Calculated properties

α-Zr; vdW-DF2; lattice constant a: 3.287 Å; lattice constant c: 5.259 Å [measured: a = 3.231, c = 5.148 Å]
Ba₄Ru₃O₁₀ in Cmce; HSE06; lattice constant a: 5.774 Å; lattice constant b: 13.216 Å; lattice constant c: 13.060 Å [measured: a = 5.759, b = 13.228, c = 13.034 Å (single crystal, 20 K, synchrotron single-crystal X-ray diffraction, on the paper's own axes)]
chalcopyrite LiGaTe₂; RPBE; lattice constant a: 6.509 Å; lattice constant c: 12.147 Å [measured: a = 6.338, c = 11.701 Å (chalcopyrite, 300 K, powder XRD)]
Bi₇O₅F₁₁ in C2; HSE06 (remark: it relaxed far from the starting structure); lattice constant a: 13.592 Å; lattice constant b: 5.619 Å; lattice constant c: 9.204 Å; cell angle β: 96.01 degrees [measured: a = 13.524, b = 5.529, c = 9.189 Å (293 K, powder X-ray diffraction, on the paper's own axes)]
L12 PdCu₃ in Pm3̄m; r2SCAN+D3; lattice constant a: 3.646 Å [measured: a = 3.65 Å (L1_2)]
BaGa₂Ge₂O₈ in P2₁/c; r2SCAN0; lattice constant a: 8.753 Å; lattice constant b: 9.901 Å; lattice constant c: 9.343 Å; cell angle β: 90.35 degrees
Rh₂FeSn in I4/mmm; r2SCAN+D3; lattice constant a: 4.114 Å; lattice constant c: 6.965 Å [measured: a = 4.15, c = 6.91 Å]
Cs₂SnI₆ double perovskite; HSEsol; lattice constant a: 11.615 Å [measured: a = 11.628 Å (cubic vacancy-ordered perovskite, powder XRD)]
ferrite (Fe); HSE06; lattice constant a: 2.911 Å [measured: a = 2.866 Å (α (bcc), 298 K)]
Na₂Ti₆O₁₃ in C2/m; optB86b-vdW; lattice constant a: 15.098 Å; lattice constant b: 3.740 Å; lattice constant c: 9.207 Å; cell angle β: 98.80 degrees
BaEr₂CuO₅ in Pnma; PBE+D3; lattice constant a: 12.066 Å; lattice constant b: 5.621 Å; lattice constant c: 7.092 Å [measured: a = 12.142, b = 5.646, c = 7.107 Å (diffraction, on the paper's own axes)]
orthorhombic ZnGeN₂ in Pna2₁; optB88-vdW; lattice constant a: 5.499 Å; lattice constant b: 6.478 Å; lattice constant c: 5.243 Å [measured: a = 5.45 Å (powder, neutron diffraction, on the paper's own axes)]
HfAg in P4/nmm; HSE06; lattice constant a: 3.438 Å; lattice constant c: 6.637 Å
IrSi₃ in P6₃mc; RPBE; lattice constant a: 4.801 Å; lattice constant c: 6.460 Å [measured: a = 4.35, c = 6.63 Å (hexagonal)]
K2CrO4 in Pnma; BEEF-vdW; lattice constant a: 7.824 Å; lattice constant b: 6.095 Å; lattice constant c: 10.668 Å [measured: a = 5.92 Å (oP28, on the paper's own axes)]
kagome Fe₃Sn₂; AM05; lattice constant a: 5.239 Å; lattice constant c: 19.400 Å [measured: a = 5.344, c = 19.845 Å (rhombohedral)]
Zn2Te3O8 in C2/c; PBE+D3; lattice constant a: 12.641 Å; lattice constant b: 5.227 Å; lattice constant c: 11.825 Å; cell angle β: 99.68 degrees [measured: a = 12.681, b = 5.2, c = 11.786 Å (single crystal, single-crystal X-ray diffraction, on the paper's own axes)]
Ti₂Ag in I4/mmm; vdW-DF-cx; lattice constant a: 2.901 Å; lattice constant c: 11.872 Å [measured: a = 2.96, c = 11.85 Å (MoSi2 type (C11b), converted to the accepted unit cell)]
AgCd₂GaS₄ in Pmn2₁; optB88-vdW; lattice constant a: 8.210 Å; lattice constant b: 6.965 Å; lattice constant c: 6.682 Å [measured: a = 8.139, b = 6.939, c = 6.601 Å (on the paper's own axes)]
BaSi2O5 in Pnma; revPBE; lattice constant a: 13.800 Å; lattice constant b: 7.858 Å; lattice constant c: 4.767 Å [measured: a = 13.512, b = 7.69, c = 4.634 Å (diffraction, on the paper's own axes)]
Ca2Fe2O5 in Pnma; r2SCAN0; lattice constant a: 5.409 Å; lattice constant b: 14.629 Å; lattice constant c: 5.571 Å [measured: a = 5.39, b = 14.68, c = 5.64 Å (diffraction, on the paper's own axes)]
CePt in Cmcm; r2SCAN+D3; lattice constant a: 3.864 Å; lattice constant b: 11.110 Å; lattice constant c: 4.401 Å [measured: a = 3.884, b = 10.845, c = 4.516 Å (diffraction, on the paper's own axes)]
KIO₄ in I4₁/a; PBE; lattice constant a: 5.871 Å; lattice constant c: 13.010 Å [measured: a = 5.75, c = 12.63 Å (tetragonal)]
Ba2V2Te2O11 in P21/m; PBE+D3; lattice constant a: 7.506 Å; lattice constant b: 7.697 Å; lattice constant c: 9.603 Å; cell angle β: 93.75 degrees
CrF₂ in P2₁/c; rVV10; lattice constant a: 3.651 Å; lattice constant b: 4.639 Å; lattice constant c: 5.520 Å; cell angle β: 121.35 degrees [measured: a = 3.513, b = 4.713, c = 5.565 Å (293 K, powder XRD, on the paper's own axes)]
Zn₂MoO₄(TeO₃) in P2₁; HSE06+D3 (remark: D3 may have made this false); lattice constant a: 5.137 Å; lattice constant b: 8.332 Å; lattice constant c: 7.204 Å; cell angle β: 99.59 degrees
ZrI₃ in Pmmn; LAK; lattice constant a: 6.798 Å; lattice constant b: 13.007 Å; lattice constant c: 7.521 Å [measured: a = 6.679, b = 12.594, c = 7.292 Å (293 K, diffraction, on the paper's own axes)]
TaFe2 in P63/mmc; LAK; lattice constant a: 4.971 Å; lattice constant c: 8.070 Å [measured: a = 4.8, c = 7.84 Å (MgZn2 type (C14))]
Mg3(BO3)2 in Pnnm; B3LYP; lattice constant a: 4.520 Å; lattice constant b: 5.439 Å; lattice constant c: 8.455 Å [measured: a = 4.497, b = 5.398, c = 8.416 Å (diffraction, on the paper's own axes)]
pyrite-type RuSe₂; PBEsol; lattice constant a: 5.919 Å [measured: a = 5.93 Å (C2 (pyrite type), diffraction)]
Rb2CO3 in P21/c; vdW-DF2; lattice constant a: 6.009 Å; lattice constant b: 10.392 Å; lattice constant c: 7.248 Å; cell angle β: 98.30 degrees
cubic ZrO₂ in Fm3̄m; HSEsol; lattice constant a: 5.038 Å [measured: a = 5.11 Å (cubic)]